Lattice constant a, by material and method

### cubic perovskite AgNiF3
| source | value | notes |
|---|---|---|
| hybrid DFT (HSE06) | 3.98 Å | calculated |
| expt. | 3.936 Å | powder |

### cubic NaO4Cl (F-43m)
| source | value | notes |
|---|---|---|
| DFT (r2SCAN) | 7.253 Å | calculated |
| expt. | 7.08 Å | cubic (H0_5), high-temperature phase, stable above 308 C |

### Sr2Pb3 (P4/mbm)
| source | value | notes |
|---|---|---|
| DFT (PBE) | 8.431 Å | calculated |
| expt. | 8.367 Å | - |

### CuCo2S4 (Fd-3m)
| source | value | notes |
|---|---|---|
| DFT (PBEsol) | 9.328 Å | calculated |
| DFT (PBE) | 9.479 Å | calculated |
| DFT (r2SCAN) | 9.425 Å | calculated |
| expt. | 9.48 Å | spinel (H1_1) |
| expt. | 9.478 Å | carrollite, powder |

### PaBr4 (I41/amd)
| source | value | notes |
|---|---|---|
| DFT (PBEsol) | 8.757 Å | calculated |
| expt. | 8.824 Å | diffraction |

### β-CeZnPO
| source | value | notes |
|---|---|---|
| DFT (PBEsol) | 3.931 Å | calculated |
| expt. | 4.012 Å | - |

### defect chalcopyrite MnGa2Se4
| source | value | notes |
|---|---|---|
| DFT (r2SCAN) | 5.701 Å | calculated |
| hybrid DFT (HSE06) | 5.744 Å | calculated |
| DFT (PBEsol) | 5.588 Å | calculated |
| expt. | 5.676 Å | diffraction |
| expt. | 5.677 Å | defect chalcopyrite |

### GdFe5 (P6/mmm)
| source | value | notes |
|---|---|---|
| DFT (PBEsol) | 4.912 Å | calculated |
| expt. | 4.92 Å | hexagonal |

### MnPt5P (P4/mmm)
| source | value | notes |
|---|---|---|
| DFT (PBEsol) | 3.892 Å | calculated |
| DFT (r2SCAN) | 3.909 Å | calculated |
| expt. | 3.897 Å | single crystal, 300 K, single-crystal XRD |
| expt. | 3.891 Å | layered tetragonal, 296 K, single crystal X-ray diffraction |
| expt. | 3.896 Å | anti-CeCoIn5-type tetragonal, XRD |

### Ta7Fe3B8 (P6/mmm)
| source | value | notes |
|---|---|---|
| DFT (PBE) | 8.302 Å | calculated |
| expt. | 8.279 Å | 295 K, diffraction |

### Mn5Si3-type Y5Si3
| source | value | notes |
|---|---|---|
| DFT (LDA) | 8.307 Å | calculated |
| DFT (PBE) | 8.451 Å | calculated |
| DFT (r2SCAN) | 8.455 Å | calculated |
| expt. | 8.403 Å | Mn5Si3 type |
| expt. | 8.429 Å | Mn5Si3 type |

### TiAl3-type HfGa3
| source | value | notes |
|---|---|---|
| DFT (r2SCAN) | 3.857 Å | calculated |
| expt. | 3.881 Å | D022 |
| expt. | 3.878 Å | polycrystal, powder X-ray diffraction |
| expt. | 3.88 Å | TiAl3 type (DO22) |

### 1T-ZrSe2 (P-3m1)
| source | value | notes |
|---|---|---|
| DFT (r2SCAN) | 3.808 Å | calculated |
| DFT (LDA) | 3.694 Å | calculated |
| PBE0 | 3.797 Å | calculated |
| expt. | 3.79 Å | CdI2 type |
| expt. | 3.77 Å | CdI2 type |
| expt. | 3.771 Å | - |

### Nb5Ga4 (P63/mcm)
| source | value | notes |
|---|---|---|
| DFT (r2SCAN) | 7.958 Å | calculated |
| expt. | 7.963 Å | Ga4Ti5 type |
| expt. | 7.962 Å | diffraction |

### Yb4Rh7As6 (Im-3m)
| source | value | notes |
|---|---|---|
| DFT (PBEsol) | 8.252 Å | calculated |
| expt. | 8.254 Å | X-ray diffraction |

### Cu2CdSiTe4 (I-42m)
| source | value | notes |
|---|---|---|
| DFT (PBE) | 6.208 Å | calculated |
| expt. | 6.101 Å | tetragonal |
| expt. | 6.12 Å | tetragonal |
| expt. | 6.11 Å | stannite, 300 K |
| expt. | 6.073 Å | tetragonal |